DFT results

crystal & symmetry & observed & method & remark & energy of formation [eV/atom] \\
\hline
Ti₄VGa₅ & P4/mmm & - & DFT (LDA) & doubtful: it includes the strain energy of another functional's geometry & -0.47 \\
Mg2CdZnSe4 & Cm & - & mBEEF & doubtful: it includes the strain energy of another functional's geometry & -1.05 \\
Sr₂NiCuP₂ & P6̄m2 & - & DFT-r2SCAN & - & -0.95 \\
Zr4RuRh & P4/mmm & - & DFT (LDA) & doubtful: it includes the strain energy of another functional's geometry & -0.47 \\
Hf₃Sc₃Ru₄Ga₂ & I4/mmm & - & r²SCAN+SOC & - & -0.74 \\
PdPtNi₆B₄ & Amm2 & - & TPSS & doubtful: it includes the strain energy of another functional's geometry & -0.22 \\
Pt₅Cu₃ & R3̄m & - & DFT-r2SCAN & - & -0.16 \\
CsAlSe₂ & Ama2 & - & r²SCAN+D4 & doubtful: it includes the strain energy of another functional's geometry & -1.34 \\
Yb₄Ni₈Sn₃Pb & P4/mmm & - & DFT-PBEsol & - & -0.20 \\
ordered HfTa₁.₅Nb₁.₅C₄ & C2/m & - & GAM & doubtful: it includes the strain energy of another functional's geometry & -0.12 \\
La2Ni3Pd4 & Fmmm & - & MS-PBEl & doubtful: it includes the strain energy of another functional's geometry & -0.48 \\
IrCo & R3m & - & DFT-PBEsol & not the ground state & 0.07 \\
YScPd & P-62m & - & PET-OMAD-S (machine-learned potential) & - & -0.63 \\
ordered SnS₁.₅Te₀.₅ & Pmc2₁ & - & PBEsol+D3(BJ) & doubtful: it includes the strain energy of another functional's geometry & -0.42 \\
Ru3CoNiAl5 & P4mm & - & DFT (LDA) & doubtful: it includes the strain energy of another functional's geometry & -0.66 \\
In₂TeS₄ & C2/m & - & r²SCAN+D3(BJ) & - & -0.52 \\
HfCrS₂Te₂ & P2/m & - & rev-vdW-DF2 & - & -0.78 \\
SrScCuSeTe₂ & Cmcm & - & DFT-HSE06 & - & -1.44 \\
Sr₂CaPbSe₄ & P2/m & - & DFT-HSE06 & - & -1.82 \\
LaZn₄ & Cmcm & formation enthalpy = -162 kJ/mol (give or take 0.031, at 298 K, by solution calorimetry in tin) & SevenNet-l3i5 (machine-learned potential) & doubtful & -0.35 \\
Hf₂Zr₂Nb₃N₇ & C2/m & - & DFT-HSE06 & doubtful: it includes the strain energy of another functional's geometry & -1.50 \\
In2Te5(II) & C2/c & In2Te5 (phase not stated): formation enthalpy = -0.2596 eV/atom (298.15 K) & r²SCAN+D3(BJ) & doubtful: the cells may differ in a second way, such as a distortion that only some of them made, so their differences needn't come from the stated change & -0.31 \\
Ta2PtAl3 & P63/mmc & - & BEEF-vdW & - & -0.61 \\
TbAu2Si2 & I4/mmm & - & DFT-PBEsol & - & -0.65 \\
In₄Sb₂Te₉ & C2/m & - & mBEEF & doubtful: it includes the strain energy of another functional's geometry & -0.23 \\
CaHfO₃ (calcium hafnate) & R3̄ & CaHfO3 (Pnma): formation enthalpy = -433 kcal/mol (298 K) & SevenNet-l3i5+D3(BJ) (machine-learned potential) & - & -3.47 \\
CoCuInBi & Pmc21 & - & BEEF-vdW & doubtful: it includes the strain energy of another functional's geometry & 0.25 \\
Co₂Ga₃Sn & Fmm2 & - & PET-OMat-S (machine-learned potential) & - & -0.18 \\
Zr₄Ru & R3̄m & - & DFT-PBEsol & - & -0.24 \\
Zr₂BN & Cmcm & - & DFT-HSE06 & doubtful: it includes the strain energy of another functional's geometry & -1.35 \\
Mg₄Zr₄Pd₃Pt₅ & Cm & - & DFT-r2SCAN & - & -0.91 \\
Sn₄PtS₃Se₇ & Cm & - & rVV10 & - & -0.37 \\